Computed values

crystal & symmetry & system & functional & remark & result & experimental value \\
\hline
Ti2WSn & Cmcm & - & GGA-PBEsol & - & formation energy -0.30 eV per atom & - \\
H$_{3}$GaNF$_{3}$ & Aem2 & - & r²SCAN & - & volume 8.9 Å³ per atom & volume = 9.14 Å³/atom (diffraction) \\
Au$_{7}$Cu$_{2}$In$_{2}$ & Immm & -1.5% biaxial strain in the (001) plane & r²SCAN & - & longest distance from In to its first shell of neighbours 3.220 Å; strain normal to the (001) plane 1.930 % & - \\
BeCd$_{3}$TeS$_{3}$ & Amm2 & - & PBEsol+D3(BJ) & - & hole mass (harmonic mean over directions) 0.272 m_e; median energy of the optical transitions 5.038 eV & - \\
Li$_{2}$MgPbS$_{4}$ & I$\bar{4}$ & - & mBEEF & - & hole mass (harmonic mean over directions) 0.902 m_e & - \\
Ca$_{5}$Cd & C2/m & - & GGA-PBEsol & without LO-TO splitting & highest zone-center phonon 166 cm⁻¹ & - \\
MoPt$_{5}$Cu$_{4}$ & P4/mmm & -1% biaxial strain in the (001) plane & SevenNet-0 (machine-learned potential) & - & energy relative to the unstrained cell 2.375 meV/atom; mean in-plane stress, positive in tension -2.728 GPa & - \\
C32H34N2O2Te2 & P-1 & - & rVV10 & - & volume 9.2 Å³ per atom & - \\
Zr$_{2}$HgAl & P4/mmm & - & GGA-PBEsol & - & volume 19.5 Å³ per atom & - \\
MgCd$_{4}$S$_{3}$Te$_{2}$ & R3m & +1.5% uniaxial strain along [0001] & HSE & - & calculated smallest direct gap 0.942 eV; energy relative to the unstrained cell 1.166 meV/atom; uniaxial stress, positive in tension 0.972 GPa & - \\
Al$_{5}$N$_{2}$P$_{2}$Sb & I$\bar{4}$m2 & - & LDA & - & density of states within about 0.2 eV of the Fermi level 0.157 states/eV per atom & - \\
TiNbGe$_{2}$Si$_{2}$ & C2 & -0.8% uniaxial strain along [010] & GGA-PBEsol & - & volume 14.8 Å³ per atom & - \\
Ni4Ru5Cu & P4/mmm & - & GGA-PBEsol & - & bulk modulus 276 GPa & - \\
Co11Si5 & Pm-3m & - & LDA & - & magnetic moment 0.63 μB per atom & - \\
Mg$_{3}$Cd$_{2}$Zn$_{3}$O$_{8}$ & Cm & at 12 GPa & WC & - & hole mass (harmonic mean over directions) 0.858 m_e & - \\
YCrNi$_{4}$ & F$\bar{4}$3m & - & GGA-PBEsol & - & volume 13.3 Å³ per atom & - \\
Al$_{2}$SiO$_{5}$ & Pnnm & at 4 GPa & HSE & - & calculated smallest direct gap 6.938 eV; median energy of the optical transitions 15.50 eV & Al2SiO5 (andalusite, Pnnm) at ambient pressure: band gap = 9.2 eV (300 K, normal-incidence specular reflectance) \\
Ru6CoSi7 & P4/mmm & - & r²SCAN & - & elastic constant C33 526.4 GPa; elastic constant C44 67.98 GPa; Poisson's ratio (Hill average) 0.334; longitudinal speed of sound in a polycrystal 6.975 km/s; transverse speed of sound in a polycrystal 3.482 km/s; elastic Debye temperature 506.7 K & - \\
HSbSe$_{2}$ & C2/m & - & PET-OMat-S+D3(BJ) (machine-learned potential) & - & bulk modulus 20 GPa & - \\
RuCoCu$_{2}$Al$_{2}$ & Fmm2 & - & HSEsol & - & calculated band gap 0.00 eV & - \\
Ba$_{2}$OsCoO$_{6}$ & Fm$\bar{3}$m & - & GGA-PBEsol & not the ground state & largest spin moment on one atom 2.568 μB; Poisson's ratio (Hill average) 0.327; longitudinal speed of sound in a polycrystal 5.342 km/s; transverse speed of sound in a polycrystal 2.707 km/s; elastic Debye temperature 387.6 K & - \\
ordered Ga$_{0.625}$Al$_{0.375}$As & R3m & +1% uniaxial strain along [11-20] & GGA-PBEsol & - & volume 22.9 Å³ per atom & - \\
Fe3Zn & R-3m & spins ferromagnetic & GGA-PBEsol & - & formation energy 0.11 eV per atom & - \\
LaFeSi & P4/nmm & +3% biaxial strain in the (100) plane, other dimensions held & SevenNet-0 (machine-learned potential) & - & energy relative to the unstrained cell 16.92 meV/atom; mean in-plane stress, positive in tension 4.199 GPa & - \\